Computed values

formula  space group  observed  functional  remark  volume per atom [Å³/atom]
In₃Gd  Pm-3m  -  HSEsol  -  24
B2 ScPt  Pm-3m  volume = 17.48 Å³/atom (diffraction)  MS2  -  18
Pd2HfGa  Fm-3m  -  HSEsol  -  16
green phase CuHo₂BaO₅  -  volume = 13.67 Å³/atom (diffraction)  r²SCAN0  -  13
Hg₃AsS₄Cl  P6₃mc  -  vdW-DF2  -  28
Pb4FeSb6S14  P21/c  volume = 24.27 Å³/atom (296 K, diffraction)  vdW-DF-cx  it relaxed far from the starting structure  23
Mn₃Sm₂Sb₄S₁₂  C2/m  volume = 22.05 Å³/atom (293 K, diffraction)  r²SCANh  -  22
barium hexaferrite (Fe₁₂BaO₁₉)  -  volume = 10.75 Å³/atom (diffraction)  RPBE  -  11
Ga₄Bi₂O₉  Pbam  volume = 13.00 Å³/atom (diffraction)  LAK  -  13
monoclinic Li2ZrO3  C2/c  -  r²SCAN0  -  10
SnGa₂GeS₆  Fdd2  volume = 23.79 Å³/atom (298 K, diffraction)  GGA-PBE  -  25
CdI2-type PdTe₂  -  volume = 23.90 Å³/atom (113 K, diffraction)  revPBE+D3  -  23
chalcopyrite GaAgSe₂  -  volume = 24.42 Å³/atom (diffraction)  BLYP  -  28
Sn2P2S6  Pc  volume = 22.86 Å³/atom (diffraction)  vdW-DF2  -  27
Os₂RbO₆ β-pyrochlore  -  volume = 14.37 Å³/atom (300 K, diffraction)  optB86b-vdW  -  15
orthoferrite SmFeO3  Pnma  volume = 11.64 Å³/atom (296 K, diffraction)  optB88-vdW  -  12